Simulation summary

| Formula | Space group | System | measured | Method | Remark | Effective mass of electrons [m0] |
|---|---|---|---|---|---|---|
| CaZn₂As₂ | P-3m1 | - | - | PBE | - | 0.20 |
| rock-salt CaSe | Fm-3m | uniaxially strained by +2.25% along [001], zero transverse strain | - | GLLB-SC | doubtful | 0.41 |
| InGaN2 | P3m1 | +2.4% biaxial strain in the (0001) plane, other dimensions held | - | GLLB-SC | - | 0.08 |
| cubic Li₃Bi | - | - | - | PBE+D3 | - | 0.33 |
| GaBP2 | P3m1 | - | - | r2SCAN | - | 0.31 |
| ScGaN₂ | R3m | using the ScInN₂ cell parameters | - | PBEsol | - | 0.17 |
| sphalerite (ZnS) | - | P = 10 GPa | ZnS (cubic, F-43m) at ambient pressure: electron mass = 0.34 m_e | PBEsol | - | 0.19 |
| ZnTe | - | (001) in-plane biaxial strain of -0.5% | unstrained ZnTe (F-43m): electron mass = 0.13 m_e | LAK | - | 0.11 |